{"compound": "BiBa₃As₄", "space_group": "Immm, No. 71", "method": "optB88-vdW", "K0 [GPa]": 38}
{"compound": "IrTaGe", "space_group": "P4̄2m, No. 111", "method": "DFT-r2SCAN", "K0 [GPa]": 199}
{"compound": "PbSiOSe₂", "space_group": "P2₁2₁2₁, No. 19", "method": "DFT-PBEsol", "K0 [GPa]": 34}
{"compound": "PbAl₅Ru₆", "space_group": "Cmmm, No. 65", "method": "PET-MAD-S 1.6 (machine-learned potential)", "K0 [GPa]": 197}
{"compound": "In2Al3PAs4", "space_group": "Imm2", "method": "PET-OMat-S (machine-learned potential)", "K0 [GPa]": 61}
{"compound": "ordered Sc₀.₆Al₀.₂Ga₀.₂N", "space_group": "Imm2, No. 44", "method": "PET-MAD-S 1.6 (machine-learned potential)", "K0 [GPa]": 210}
{"compound": "GaCu₂AuLu₄", "space_group": "R3̄m, No. 166", "method": "DFT-PBEsol", "K0 [GPa]": 91}
{"compound": "C₆Cl₈O₄", "space_group": "P1̄, No. 2", "method": "SevenNet-0+D3(BJ) (machine-learned potential)", "remark": "doubtful: it relaxed to a cell whose proportions differ from the given one's by over 8%", "K0 [GPa]": 5}
{"compound": "GaAgS₂", "space_group": "P4̄m2, No. 115", "method": "vdW-DF-cx", "K0 [GPa]": 69, "measured": "GaAgS2 (I-42d): bulk modulus 60 GPa (give or take 8, by high-pressure x-ray diffraction)"}
{"compound": "W₅Ta₂", "space_group": "R3̄m, No. 166", "method": "DFT-PBEsol", "K0 [GPa]": 289}
{"compound": "SnPt₂Sc", "space_group": "Cmcm, No. 63", "method": "DFT-PBEsol", "K0 [GPa]": 144}
{"compound": "AgAuSc", "space_group": "I4mm, No. 107", "method": "DFT-HSE06", "K0 [GPa]": 109}
{"compound": "GaCdAgTe₃", "space_group": "Cm, No. 8", "system": "ordered, space group Cm, 57% unlike pairs", "method": "PET-OMAD-S+D3(BJ) (machine-learned potential)", "K0 [GPa]": 50}
{"compound": "CrB3", "space_group": "R-3m", "system": "on the lattice of MoB3", "method": "DFT-PBEsol", "K0 [GPa]": 142}
{"compound": "Y3PtLi2", "space_group": "P-3m1", "method": "SevenNet-0 (machine-learned potential)", "K0 [GPa]": 52}
{"compound": "Tl₂PtF₆", "space_group": "P3̄m1, No. 164", "method": "DFT-r2SCAN", "K0 [GPa]": 35}
{"compound": "Na₆PO₅Br", "space_group": "F4̄3m, No. 216", "method": "MACE-MPA-0 (machine-learned potential)", "K0 [GPa]": 44}
{"compound": "ordered Cs₂AgAs₀.₅P₀.₅", "space_group": "Amm2, No. 38", "method": "MACE-MPA-0+D3(BJ) (machine-learned potential)", "K0 [GPa]": 21}
{"compound": "RuMn₄Nb₅", "space_group": "P4/mmm, No. 123", "method": "SevenNet-0 (machine-learned potential)", "K0 [GPa]": 224}
{"compound": "GaAl4P5", "space_group": "I-4m2", "method": "DFT-PBEsol", "K0 [GPa]": 87}
{"compound": "Ir₃Ge", "space_group": "Pm3̄m, No. 221", "method": "SevenNet-l3i5 (machine-learned potential)", "K0 [GPa]": 321}
{"compound": "Bi₂CaO₄", "space_group": "Fd3̄m, No. 227", "method": "DFT-PBEsol", "K0 [GPa]": 105}
{"compound": "Cr3Sn", "space_group": "Pm-3n", "method": "DFT-r2SCAN", "K0 [GPa]": 215}
{"compound": "Ru₇Ag", "space_group": "Fm3̄m, No. 225", "method": "N12", "K0 [GPa]": 289}
{"compound": "AlZnRhIr", "space_group": "P4̄3m, No. 215", "method": "PET-OMAD-S (machine-learned potential)", "K0 [GPa]": 208}
{"compound": "Sn₃NbS₇Se", "space_group": "R3m, No. 160", "method": "MACE-MPA-0 (machine-learned potential)", "K0 [GPa]": 38}
{"compound": "AuGeSb", "space_group": "F-43m", "method": "optB88-vdW", "K0 [GPa]": 69}
{"compound": "CdZrCu4", "space_group": "F-43m", "method": "PET-OMAD-S (machine-learned potential)", "K0 [GPa]": 129}
{"compound": "Ti₂GeN", "space_group": "R3̄m, No. 166", "method": "PET-MAD-S 1.6 (machine-learned potential)", "K0 [GPa]": 153}
{"compound": "Cu₂MgSiS₄", "space_group": "I4̄2m, No. 121", "method": "N12", "K0 [GPa]": 81}
{"compound": "GaPt₄Fe₃", "space_group": "Pmmm, No. 47", "method": "DFT-PBEsol", "K0 [GPa]": 223}
{"compound": "PdBa₄", "space_group": "Pm3̄m, No. 221", "method": "DFT-HSE06", "K0 [GPa]": 14}